GGA-PBE gives HgS (mercury(II) sulfide) (P63mc) an energy of formation of -0.1 eV per atom. Measurements on HgS (red, P3121) find a formation enthalpy of -13.9 kcal/mol (298 K).
revPBE predicts that VFe (Pm-3m) (-0.5% biaxial strain in the (001) plane) has a net moment of 0.4 μB per atom. Measurements on unstrained VFe (Pm-3m) find a saturation moment per atom of 0.41 μB (saturation magnetisation).
PET-MAD-S 1.6 (machine-learned potential) gives Ga6BSb7 (R3m) a bulk modulus of 53 GPa.
GGA-PBE predicts that 4H-carborundum (biaxially strained by -0.75% in the (0001) plane) has a strain normal to the (0001) plane of 0.144 %.
EAM (force field) predicts that D022 tantalum trialuminide has a volume of 17 Å³ per atom. In the lab, it shows a volume of 15.75 Å³/atom (293 K, diffraction).
PW91 gives Cd2AsI (R3m) (at a pressure of 2 GPa) a calculated band gap of 0.0 eV.
PET-MAD-S 1.6 (machine-learned potential) gives Cd5S3Se2 (R3m) (-0.5% biaxial strain in the (11-20) plane) a volume of 27 Å³ per atom.
GGA-PBE predicts that Sr2Fe2O5 (P4/mmm) (spin-polarized, FM) has a net moment of 0.8 μB per atom.
GGA-PBE gives NbP (niobium monophosphide) (I41md) (+2.25% biaxial (001) strain at constant perpendicular cell length) a lowest optical phonon at the zone centre (negative if imaginary) of 158.5 cm⁻¹.
r²SCAN gives Fe3Ni3C2 (C2) a density of states within about 0.2 eV of the Fermi level of 0.591 states/eV per atom, a spin polarisation near the Fermi level of -31.70 % and a largest spin moment on one atom of 2.519 μB.
r²SCAN predicts that GeHfO4 (P312) has a volume of 25 Å³ per atom. As measured, GeHfO4 (I41/a) has a volume of 10.34 Å³/atom (diffraction).
rSCAN gives BaAl2ZrO6 (I-42m) a hole mass (harmonic mean over directions) of 1.027 m_e.